Simulation summary

compound, space group, system, functional, remark, calculated energy gap [eV], measured
GaNaK2As2, #72, "-3% equibiaxial strain in (001), other strain components zero", SCAN, -, 1.51, -
MoSSe, #187, "(0001) biaxial strain, ε = +2%", HSE06@PBE, -, 0.82, "MoSSe (P3m1): optical gap 1.78 eV (film, 1 layer, 0 K, photoluminescence of the neutral exciton)"
AlYO3, #155, -, MS2, -, 4.53, -
SnHfS2Se2, -, "nanosheet, +0.8% in-plane biaxial strain", vdW-DF-C09, -, 0.00, -
MoSi2C3, #156, "(0001) biaxial strain, ε = +1.5%", DFT (r2SCAN), -, 0.00, -
NbGa2, P6222, -, DFT (r2SCAN), -, 0.00, -
Sn2GeSi, #12, -, DFT-PBE, -, 0.00, -
TiZrHfN3, #156, "(0001) biaxial strain, ε = +1.5%", DFT-PBEsol, -, 0.00, -
zinc blende BAs, -, 3 GPa, hybrid DFT (HSE06), -, 1.84, "BAs (zincblende, F-43m) at ambient pressure: band gap 1.82 eV"
Ga2TeSe, #160, "(0001) biaxial strain, ε = +2%", HSE06@PBE, doubtful: the gap is so narrow that the bands may be crossed or inverted, 0.10, "GaTe0.5Se0.5 (alloy, monoclinic, C2/m): band gap 1.8 eV (nanostructure, photoluminescence)"
PbSnO2S, P4/mmm, -, hybrid DFT (HSE06), -, 0.00, -
rutile GeO2, -, "(001) biaxial strain, ε = -2%", HSE06@PBE, -, 3.57, "unstrained GeO2 (rutile, P42/mnm): band gap 4.68 eV (10 K, optical absorption)"
CdP2, I4122, +1.5% shear strain between [110] and [001], WC, -, 0.65, unstrained CdP2 (phase not stated): band gap 2.02 eV
alpha-CsCl, #221, 1 GPa, GW (G0W0 from LDA), -, 7.87, CsCl (Pm-3m) at ambient pressure: band gap 8.2 eV
SnGeSe2, #6, strained +1.2% in shear between [001] and [010], PBEsol0, "doubtful: the step to a band edge, which was taken from another method's bands, may not hold here", 0.84, -
antifluorite K2O, #225, -, PBE0@PBE, -, 4.08, -
Pb4S3Se, #47, -, DFT (r2SCAN), -, 0.63, -
wurtzite CdS, #186, "(0001) biaxial strain, ε = +1%", HSE06@PBE, -, 1.97, "unstrained CdS (wurtzite, P63mc): band gap 2.5 eV (bulk)"
WSeTe, #186, "-2.25% equibiaxial strain in (0001), other strain components zero", optB88-vdW, -, 0.86, -
ZrHfO4, #115, -, HSE06@PBE, -, 6.27, -
SnPbO2, #160, "(0001) biaxial strain, ε = +1.5%", DFT-PBE, -, 1.08, -
Al2BiLuO6, #123, 5 GPa, HSE06@PBE, -, 4.42, -
SbNbSe4, #65, lattice fixed to that of SbNbS4, DFT-PBE, -, 0.00, -
AuYNa2Cl6, #225, 4 GPa, optB88-vdW, -, 1.68, -
BaCuF4, Cmc21, -, DFT-PBEsol, -, 0.00, -
chalcopyrite AlCuTe2, -, -, DFT-PBE, -, 0.98, band gap 2.06 eV
TiWSn6, C2/m, -, DFT-PBEsol, -, 0.00, -
ZnMg3O4, #65, "(001) biaxial strain, ε = +1.2%", HSE06+D3(BJ)-ATM, -, 5.07, -
AlGaAs2, #156, -, PBE0@PBE, -, 2.12, -
W3MoTe8, P-6m2, "+2.4% uniaxial strain along [11-20], other dimensions held", HSE06@PBE, -, 1.12, -
NiNa2O2, #71, under uniaxial strain of +1% in the [100] direction, B3LYP, -, 3.64, -
MoIrO5, #38, "+3.6% equibiaxial strain in (001), other strain components zero", DFT-PBEsol, -, 0.00, -